Computed values

Formula & Symmetry & Case & Functional & Remark & Calculated band gap [eV] & lab value \\
\hline
chalcopyrite magnesium germanium arsenide & - & pressure: 0.5 GPa & B1WC & - & 1.67 & - \\
monoclinic Mn5B2 & C2/c & +3% [010] uniaxial strain & HSE12s & - & 0.00 & - \\
tetragonal AgMnSc2 & P4/mmm & - & DFT (r2SCAN) & - & 0.00 & - \\
monoclinic C28H32CdO9 & C2 & pressure: 3 GPa & DD-RSH-CAM+SOC & - & 4.87 & - \\
orthorhombic Zn7S3Se4 & Imm2 & biaxial ε∥ = -0.5%, (001) plane & hybrid DFT (HSE06) & - & 2.58 & - \\
monoclinic C12H8AgN5O3 & C2 & - & HSEsol & - & 3.10 & - \\
monoclinic MgCaRb2Sb2 & P21/m & - & hybrid DFT (HSE06) & - & 1.83 & - \\
rhombohedral ordered LuAs0.5Sb0.5 & R-3m & - & hybrid DFT (HSE06) & - & 0.00 & - \\
tetragonal Pt12WMg3 & P4/mmm & - & hybrid DFT (HSE06) & - & 0.00 & - \\
Rb3KCd2Pb2 & Pm & - & HSEsol & - & 0.39 & - \\
hexagonal GaNiSc & P-62m & +3% strain along [1-100], no Poisson relaxation & DFT (r2SCAN) & - & 0.00 & - \\
orthorhombic lanthanum titanium trioxide & Pnma & +1.6% [001] uniaxial strain & DFT (r2SCAN) & - & 0.00 & unstrained LaTiO3 (Pnma): band gap = 0.2 eV (300 K, optical conductivity) \\
rhombohedral Ga4In3P6As & R3m & - & DFT-PBEsol & - & 0.63 & - \\
trigonal Ti3HfSi2C6 & P3m1 & - & ωB97X & - & 5.59 & - \\
orthorhombic CuCoAgTi & Pmmm & at the lattice parameters of TiRhCoCu & mBEEF & doubtful & 0.00 & - \\
cubic Rn & Fm-3m & - & HSE06+D3 & - & 6.07 & - \\
trigonal Mo2AgLuO8 & P-3m1 & pressure: 15 GPa & hybrid DFT (HSE06) & - & 4.18 & Mo2AgLuO8 (scheelite-type, I41/a) at ambient pressure: band gap = 3.08 eV \\
rhombohedral S & R-3 & at 4 GPa & HSE06+D3 & - & 2.93 & S (Fddd) at ambient pressure: band gap = 2.6 eV (300 K) \\
cubic aluminum (Al) & Pa-3 & - & DFT (r2SCAN) & - & 0.00 & Al (Fm-3m): band gap = 0 eV (a metal, no gap) \\
orthorhombic Zr4N3 & Cmmm & ε_biax = +2.4% in the (001) plane, all other strains zero & OFR2 & - & 0.00 & - \\
hexagonal Ni3LuSi2 & P6/mmm & - & DFT (r2SCAN) & - & 0.00 & - \\
orthorhombic ZnNiPt2 & Pmmm & ferromagnetically ordered & DFT (LDA) & - & 0.00 & - \\
rhombohedral Pb3MnO8 & R-3m & - & LDA (VWN) & - & 0.00 & - \\
tetragonal strontium peroxide (SrO2) & I4/mmm & - & DFT-PBEsol & - & 2.76 & - \\
triclinic C3S8 & P-1 & pressure: 3 GPa & HISS & - & 2.17 & - \\
SrAg2Si2 & I4/mmm & +1% biaxial strain in the (001) plane & DFT (r2SCAN) & - & 0.00 & - \\
rhombohedral CrTi3HfC5 & R3m & biaxial ε∥ = -0.75%, (0001) plane & DFT (r2SCAN) & - & 0.00 & - \\
tetragonal Ag2Pd5Te & I4mm & +1.2% [001] uniaxial strain & DFT (LDA) & - & 0.00 & - \\
tetragonal Pd2BaSb2 & I4/mmm & - & PBEsol+DMFT & - & 0.00 & - \\
Hf3AuN & Pm-3m & -1% biaxial strain in the (110) plane & hybrid DFT (HSE06) & - & 0.00 & - \\
orthorhombic CdNa2GeSe2Te2 & Fmm2 & - & PBE0 & - & 1.56 & - \\
tetragonal La8AsP3Sb4 & I4/mmm & - & DFT-PBEsol & - & 0.00 & - \\